First-principles data

Task: estimate the WC result for wolframite-type MgMoO4 in P2/c (remark: doubtful).
Answer: harmonic average of the effective mass of holes over crystal directions 2.888 m₀

Q: What does GGA-PBEsol give for K2NiF4-type Ca2SiO4 in I4/mmm (+3% biaxial strain in the (100) plane, other dimensions held)?
A: The calculated band gap is 4.26 eV.

Q: What does LDA give for NbRh4Al5 in P4/mmm?
A: The mean atomic volume is 13.6 A^3/atom.

Task: estimate the LDA result for MoPtNi2 in Pmm2.
Answer: average DOS within approximately ±0.2 eV of the Fermi level 0.836 states/eV per atom and mean Fermi velocity ⟨vF⟩ 3.501 10⁵ m/s

Task: estimate the r²SCAN result for RbRhSe2 in R3m.
Answer: mean atomic volume 24.2 A^3/atom

Q: What does r²SCAN give for KTl2InF4 in Pm?
A: The average distance from Tl to its 4 nearest neighbors is 2.583 angstrom and the average distance from In to its 4 nearest neighbors is 2.394 angstrom.

Task: estimate the MACE-MPA-0 (machine-learned potential) result for AgTlTe in P-6m2 (remark: without LO-TO splitting).
Answer: highest optical phonon frequency at Γ 138 cm^-1

Task: estimate the HSE result for AsNO in I212121.
Answer: calculated direct band gap 4.634 eV

Q: What does r²SCAN give for W2GeSi3 in Amm2?
A: The ΔHf is -0.18 eV/atom.

Q: What does PBEsol0 give for Ba4RhAsBrCl in P2/m (+2% uniaxial strain along [010])?
A: The calculated direct band gap is 2.078 eV.

Q: What does r²SCAN give for CsF2 in I4/mmm (+1.8% shear strain between [110] and [001])?
A: The wavenumber of the lowest-lying optical phonon at the Brillouin zone centre (negative if imaginary) is 118.8 cm^-1.

Q: What does r²SCAN give for In2TaNbO8 in P2 (+1.5% biaxial strain in the (010) plane, other dimensions held) (remark: without LO-TO splitting)?
A: The highest optical phonon frequency at Γ is 787 cm^-1.

Q: What does r²SCAN give for Pd3Au in I4/mmm (-2.25% biaxial strain in the (100) plane, other dimensions held)?
A: The average DOS within approximately ±0.2 eV of the Fermi level is 1.410 states/eV per atom, the mean Fermi velocity ⟨vF⟩ is 2.602 10⁵ m/s, the total energy per atom referenced to zero strain is 19.04 meV atom⁻¹ and the average in-plane stress (tensile positive) is -9.446 GPa.

Task: estimate the r²SCAN result for Al3InS6 in Cm (+2% biaxial strain in the (001) plane).
Answer: total energy per atom referenced to zero strain 4.851 meV atom⁻¹ and average in-plane stress (tensile positive) 1.472 GPa

Task: estimate the r²SCAN result for SnGeSiO6 in P312 (-4.5% biaxial strain in the (0001) plane).
Answer: a-axis lattice constant 4.548 angstrom, c 4.562 angstrom, density ρ 6.410 g cm⁻³, mean nearest-neighbour (NN) spacing 1.792 angstrom, shortest Sn–neighbor distance in the first coordination shell 2.049 angstrom and first-shell Sn bond distance (max.) 2.049 angstrom

Task: estimate the PET-OMat-S+D3(BJ) (machine-learned potential) result for COTe in R3m.
Answer: wavenumber of the lowest-lying optical phonon at the Brillouin zone centre (negative if imaginary) 103.3 cm^-1

Q: What does BEEF-vdW give for YNi3Zn2 in P6/mmm?
A: The mean atomic volume is 15.1 A^3/atom.

Task: estimate the WC result for Sc6Al2CN in Fm-3m (+1.2% uniaxial strain along [111]).
Answer: average DOS within approximately ±0.2 eV of the Fermi level 0.341 states/eV per atom

Q: What does LDA give for titanium ditelluride in Fd-3m?
A: The average DOS within approximately ±0.4 eV of the Fermi level is 0.508 states/eV per atom.

Task: estimate the PET-OMat-S+D3(BJ) (machine-learned potential) result for KHI2 in P63/mmc.
Answer: elastic modulus C11 9.12 GPa, elastic modulus C12 7.74 GPa, elastic modulus C13 9.15 GPa, elastic modulus C33 21.46 GPa, elastic modulus C44 -0.54 GPa and frequency of the highest optical mode at Γ in the computed cell 1377 cm^-1

Q: What does MACE-MPA-0 (machine-learned potential) give for RbK4CuO2S in P4/mmm (remark: without LO-TO splitting)?
A: The highest optical phonon frequency at Γ is 624 cm^-1.

Task: estimate the EAM (force field) result for Ti3Ag in Pm-3n.
Answer: mean atomic volume 18.3 A^3/atom
Measurements on Ti3Ag (P4/mmm) find a volume of 17.31 Å³/atom (diffraction).

Task: estimate the r²SCAN+D3(BJ) result for 3R-tungsten disulfide (+3.6% uniaxial strain along [11-20]).
Answer: mean atomic volume 18.3 A^3/atom
In the lab, unstrained WS2 (R3m) shows a volume of 17.74 Å³/atom (diffraction).

Task: estimate the HSE result for K3RbAu2Sb2 in Pm.
Answer: calculated band gap 1.50 eV